DFT results

cinnabar CdTe (space group P3₁21, #152) by LDA -> atomic volume 29.8 Å^3/atom; vs experiment: CdTe (F-43m): volume = 34.01 Å³/atom (diffraction)
Ga₄PN₃ (space group P6₃mc, #186) by r²SCAN -> atomic volume 13.3 Å^3/atom
V₂SbS (space group R3m, #160) by r²SCAN -> atomic volume 16.2 Å^3/atom
Pb₃Hg₃S₄Se₂ (space group P3m1, #156) by vdW-DF3-opt2 -> atomic volume 31.4 Å^3/atom
Ga₄Al₄TeSe₇ (space group P3m1, #156), uniaxial strain ∥ [112̄0]: -1% by r2SCAN+D3(BJ) -> atomic volume 25.3 Å^3/atom
SrMgHfPt₂ (space group I4̄m2, #119) by r2SCAN+SOC -> atomic volume 22.3 Å^3/atom
InAlGa₂S₆ (space group Cm, #8) by PBEsol -> atomic volume 20.0 Å^3/atom
Sc₂InAl₂N₅ (space group C2/m, #12) by LDA -> atomic volume 10.1 Å^3/atom
Ba2PtCu (space group R3m) by r²SCAN -> atomic volume 36.9 Å^3/atom
CsScTe₂ (space group Ama2, #40) by PET-OMAD-S (machine-learned potential) -> atomic volume 48.1 Å^3/atom
BaYCuSe₃ (space group Cmcm, #63), biaxially strained by -1% in the (001) plane by r²SCAN -> atomic volume 25.6 Å^3/atom
HfTiWSn (space group P4mm, #99) by PET-OMat-S (machine-learned potential) -> atomic volume 18.8 Å^3/atom
InBiO4 (space group Cmcm) by MS-PBEl -> atomic volume 15.9 Å^3/atom
InSiTe₃ (space group P3̄1m, #162) by SevenNet-l3i5+D3(BJ) (machine-learned potential) -> atomic volume 30.7 Å^3/atom
Y₂ZnFe₃ (space group R3̄m, #166) by PET-OMat-S (machine-learned potential) -> atomic volume 16.4 Å^3/atom
Pb₃SnS₄ (space group R3̄m, #166), biaxially strained by +2.4% in the (0001) plane by HSE06 -> atomic volume 26.7 Å^3/atom
RhAgCu₄ (space group P4/mmm, #123) by r²SCAN -> atomic volume 12.9 Å^3/atom
MoPt4 (space group I4/m) by r2SCAN+rVV10 -> atomic volume 15.0 Å^3/atom
Co2GaGe (space group Fm-3m) by PET-OMat-S (machine-learned potential) -> atomic volume 12.2 Å^3/atom
Zn₃Cd₂In₂S₈ (space group F222, #22), biaxially strained by -3.6% in the (001) plane by HSE06 -> atomic volume 22.7 Å^3/atom
VAl (space group P2₁/m, #11) by rev-vdW-DF2 -> atomic volume 14.1 Å^3/atom
Hf₂CuAl (space group Pmmm, #47) by r2SCAN+SOC -> atomic volume 17.5 Å^3/atom
KInO₂ (space group R3m, #160) by HSE06 -> atomic volume 14.6 Å^3/atom
RbKCaO2 (space group I4mm) by LDA -> atomic volume 22.6 Å^3/atom